DFT results

At the r2SCAN-L level, tetragonal zirconium monosulfide (P4/nmm) shows an average volume per atom of 18.0 Å³/atom. Measurements on it find a volume of 19.88 Å³/atom (diffraction).

According to DFT-HSE06, Sc2SnP (Cmcm) has an average volume per atom of 21.3 Å³/atom.

According to optB88-vdW, monoclinic Br₂I₄NaRb₂Rh (C2/m) has an average volume per atom of 37.0 Å³/atom.

At the DFT-r2SCAN level, V6RhPd (Pm-3) shows an average volume per atom of 13.5 Å³/atom.